{"formula": "Sn₂Rh₄NiLa", "sg": "R3̄m, rhombohedral", "xc": "r²SCAN", "magnetization M [Bohr magnetons per atom]": 0.00}
{"formula": "orthorhombic perovskite silver niobate", "sg": "Pbcm, orthorhombic", "xc": "r2SCAN+SOC", "spin-splitting energy ΔE (VB) [meV]": 0.00, "valence-band spin-splitting strength αv [eV Å]": 0.00, "spin-splitting energy ΔE (CB) [meV]": 0.00, "spin-splitting parameter α of the conduction band [eV Å]": 0.00}
{"formula": "SnAg₄La₅", "sg": "P4/mmm, tetragonal", "xc": "r²SCAN", "DOS at EF with SOC [per eV per atom]": 0.83}
{"formula": "Rb3IBrF", "sg": "C2/m", "xc": "r2SCAN+rVV10", "atomic volume [Å³/atom]": 37.8}
{"formula": "Sr3In2Ga9", "sg": "Immm", "xc": "r²SCAN", "interband ε2 at 3 eV": 17, "interband ε2 at 5 eV": 4.3}
{"formula": "CuRu₄Y₅", "sg": "P4/mmm, tetragonal", "xc": "r²SCAN", "DOS(EF) [per eV per atom]": 0.51}
{"formula": "HgAg₂SiSe₄", "sg": "I4̄2m, tetragonal", "xc": "r2SCAN+rVV10", "electron DOS mass mde [mₑ]": 0.084, "effective density of states for electrons at T = 300 K [cm⁻³]": 6.1e+17, "energy separation to the next conduction band [eV]": 2.20, "hole eff. mass [mₑ]": 0.89, "m*_DOS,h [mₑ]": 2.6, "effective valence band density of states (300 K) [cm⁻³]": 1e+20}
{"formula": "PuCdLi₂Cl₈", "sg": "P2/m, monoclinic", "xc": "r2SCAN+rVV10", "electron DOS mass mde [mₑ]": 9.2, "effective density of states for electrons at T = 300 K [cm⁻³]": 7e+20, "CB1–CB2 separation within the CBM spin channel [eV]": 0.05, "absolute energy difference between the majority- and minority-spin conduction band edges [eV]": 1.16, "hole eff. mass [mₑ]": 2.3, "m*_DOS,h [mₑ]": 3.7}
{"formula": "Ga₃Mg", "sg": "Pm3̄m, cubic", "xc": "r²SCAN", "remark": "metallic, and in good metals electrons carry most of the heat", "K/G": 3.49, "longitudinal sound velocity [km s⁻¹]": 3.85, "shear wave velocity [km s⁻¹]": 1.75, "mean acoustic wave velocity [km s⁻¹]": 1.98, "TD [K]": 225, "minimum lattice thermal conductivity [W m⁻¹ K⁻¹]": 0.60}
{"formula": "IrRuNi₂", "sg": "Cm, monoclinic", "xc": "r²SCAN", "interband ε2 at 3 eV": 19, "interband ε2 at 5 eV": 5.8}
{"formula": "InK₄I₅", "sg": "R3̄m, rhombohedral", "xc": "r2SCAN+rVV10", "mean atoms-in-molecules (AIM) basin volume for K [Å³]": 22.9, "mean atoms-in-molecules (AIM) basin volume for In [Å³]": 33.2, "mean atoms-in-molecules (AIM) basin volume for I [Å³]": 60.5}
{"formula": "Rh₂Ta", "sg": "C2/m, monoclinic", "xc": "r²SCAN", "real part of the dielectric function at 633 nm": 12, "imaginary part of the relative permittivity at 633 nm": 29}
{"formula": "ScTi2N2", "sg": "Immm", "xc": "r²SCAN", "remark": "metallic, and in good metals electrons carry most of the heat", "κe (Wiedemann–Franz, 300 K) [W m⁻¹ K⁻¹]": 27, "K/G": 1.36, "longitudinal sound velocity [km s⁻¹]": 8.89, "shear wave velocity [km s⁻¹]": 5.41, "mean acoustic wave velocity [km s⁻¹]": 5.98, "TD [K]": 770, "minimum lattice thermal conductivity [W m⁻¹ K⁻¹]": 2.1}
{"formula": "Hg₂GeTe₄", "sg": "I4̄, tetragonal", "xc": "r2SCAN+rVV10", "theoretical SOC-corrected minimum direct gap [eV]": 0.19, "experiment": "band gap = 0.4 eV (polycrystal, Goldsmid-Sharp estimate from the measured Seebeck maximum)"}
{"formula": "GaCrMn₂", "sg": "Fm3̄m, cubic", "xc": "r²SCAN", "atomic volume [Å³/atom]": 14.5}
{"formula": "Rb3Sr2PuO6", "sg": "C2/m", "xc": "HSE", "theoretical direct gap Eg^dir [eV]": 3.15}
{"formula": "RhLa₄Si₃", "sg": "Pmm2, orthorhombic", "xc": "r²SCAN", "N_5d(EF) of La in states/(eV·La atom)": 0.80, "N_4f(EF) of La in states/(eV·La atom)": 0.10, "N_4d(EF) of Rh in states/(eV·Rh atom)": 0.43, "N_3p(EF) of Si in states/(eV·Si atom)": 0.36}
{"formula": "Ru₂K₅CsO₉", "sg": "Pnma, orthorhombic", "xc": "r²SCAN", "energy above the convex hull [meV per atom]": 0.0, "crystal binding energy relative to isolated atoms [eV/atom]": 4.05, "crystallographic density Dx [g/cm^3]": 3.53}
{"formula": "Ga₂GeTe₄", "sg": "I4̄2m, tetragonal", "xc": "r2SCAN+rVV10", "intraband plasma frequency [eV]": 0.63, "r.m.s. Fermi speed [×10⁵ m/s]": 2.45, "ρ·λ [×10⁻¹⁶ Ω m²]": 336, "smallest principal plasma frequency [eV]": 0.62, "maximum plasma frequency [eV]": 0.65, "ρλ product along the best axis [×10⁻¹⁶ Ω m²]": 316}
{"formula": "Ba3Sr3Bi2N2", "sg": "P63/mmc", "xc": "r2SCAN+rVV10", "formation energy per atom [eV/atom]": -1.09}
{"formula": "PdCaF₅", "sg": "Immm, orthorhombic", "xc": "r²SCAN", "energy above the convex hull [meV per atom]": 56, "crystal binding energy relative to isolated atoms [eV/atom]": 4.12, "crystallographic density Dx [g/cm^3]": 3.68}
{"formula": "ZnMn2(PO4)2", "sg": "C2/c", "xc": "r2SCAN+U", "electron DOS mass mde [mₑ]": 0.47, "effective density of states for electrons at T = 300 K [cm⁻³]": 8.1e+18, "CB1–CB2 separation within the CBM spin channel [eV]": 0.51, "hole eff. mass [mₑ]": 8.1, "m*_DOS,h [mₑ]": 6.8, "effective valence band density of states (300 K) [cm⁻³]": 4.5e+20}
{"formula": "PdCuIn", "sg": "I4mm", "xc": "r²SCAN", "formation energy per atom [eV/atom]": -0.28}
{"formula": "AlFe₄Ta", "sg": "F4̄3m, cubic", "xc": "r²SCAN", "intraband plasma frequency [eV]": 3.26, "r.m.s. Fermi speed [×10⁵ m/s]": 3.15, "ρ·λ [×10⁻¹⁶ Ω m²]": 15.9, "spin polarization P of the electric current [%]": 7}